DFT results

HfTi2N3(1 1 0) surface in I4/mmm, 4.4 Å film by r2SCAN+rVV10 => D(E) averaged from about 0.2 eV below to about 0.2 eV above EF 0.477 states/eV per atom
GaSe(10-10) surface in P6_3/mmc, 13.3 Å film by PW91 => theoretical band-gap energy 0.00 eV [lab value: bulk GaSe (P-6m2): band gap 1.98 eV (modulated reflectance at room temperature)]
ordered NiGe0.5Si0.5, (010)-oriented film, about 12 Å thick (on the ordered crystal's own axes) by PBE => cell length a 3.453 angstrom, b-axis length 5.247 angstrom, ⟨dNN⟩ 2.305 angstrom, vertical height h between the lowest and highest atoms 9.990 angstrom
AgSe in F-43m, neutral Se(Ag) center, 32-atom cell by PBE => D(E) averaged from about 0.4 eV below to about 0.4 eV above EF 0.779 states/eV per atom
GaAl2As3 in Imm2, (100) surface, 6.0 Å film by HSE06 => theoretical band-gap energy 0.85 eV
ordered ZnS0.5Se0.5(11-20) surface in R3m, 7.9 Å film by rev-vdW-DF2 (remark: doubtful: it includes the strain energy of another functional's geometry) => surface formation energy 0.51 J m-2
B2 NiAl in Pm-3m by SevenNet-l3i5 (machine-learned potential) => mean atomic volume 12.0 A^3/atom [lab value: volume 11.96 Å³/atom (diffraction)]
diamond (C), (1 1 1) surface plane, 12.3 Å film, hydrogen-capped by PBEsol => γ (relative to bulk and molecular H2) -0.945 J m-2
α-AgGaO2, neutral V(Ga) center, 28-atom cell, from the pure elements by vdW-DF2 (remark: doubtful: it includes the strain energy of another functional's geometry) => formation energy E_f 6.99 eV
cubic BAs(1 1 0) surface, 15.3 Å film by r2SCAN => ionization potential (IP) 5.28 eV
MgO in Fm-3m by HSEsol => theoretical band-gap energy 6.42 eV [lab value: band gap 7.7 eV (approximate)]
ordered Ge1.5Si1.5N4 in P-6, neutral Ge(Si) center, 28-atom cell by HSE06@PBE => theoretical largest eigenvalue gap in the neighborhood of the Fermi level 4.747 eV, theoretical HOMO-LUMO energy gap ΔEHL 4.747 eV